Comparing methods with experiment: Grüneisen parameter at 300 K

fluorite CdF2 (Fm-3m). Calculations give 1.956 with DFT-LDA, 2.104 with DFT (PBEsol) and 1.938 with r2SCAN meta-GGA. In the lab it is 2.446 (fluorite, 295 K), 2.45 and 2.447 (fluorite, 295 K).

B1 RbF. Calculations give 1.502 with DFT-LDA, 1.684 with DFT (PBE) and 1.657 with DFT (PBEsol). Measurements give 1.43, 1.41 (298.15 K, thermodynamic) and 1.4 (298 K, thermodynamic Grüneisen parameter).

Cu (Fm-3m). Calculations give 2.049 with DFT-LDA, 2.033 with DFT (PBEsol) and 2.027 with r2SCAN meta-GGA. Experiment gives 1.96 (derived from expansion, compressibility and heat capacity), 1.98 (standard conditions) and 1.99.

Ba (Im-3m). Calculations give 0.715 with DFT (PBEsol), 0.5 with DFT-LDA and 0.765 with r2SCAN meta-GGA. In the lab it is 0.9 (bcc) and 0.86 (bcc).

rock-salt TmSb. Calculations give 1.4 with PBEsol, quasi-harmonic to first order. Measurements give -1.4 (single crystal, crystal-field Schottky contribution, below 10 K, not lattice value, thermal expansion).

α-As. Calculations give 1.599 with PET-OMAD-S (machine-learned potential) and 0.951 with DFT (PBEsol). Experiment gives 1.44 (298 K) and 1.5 (single crystal, 283 K, from measured thermal expansion).

graphite (C) (P63/mmc). Calculations give 0.49 with r2SCAN+rVV10. Measurements give 0.38 (graphite, along c).

Ti2O3 (R-3c). Calculations give 1.1 with a learned potential, quasi-harmonic to first order, on a structure that the potential relaxed and DFT didn't. Experiment gives 1.13, 1.132 (α-Al2O3 type (trigonal), single crystal, 300 K, from Hill average bulk modulus, ultrasonic pulse) and 1.134 (α-Al2O3 type (trigonal), single crystal, 296 K, from Hill average bulk modulus, ultrasonic pulse).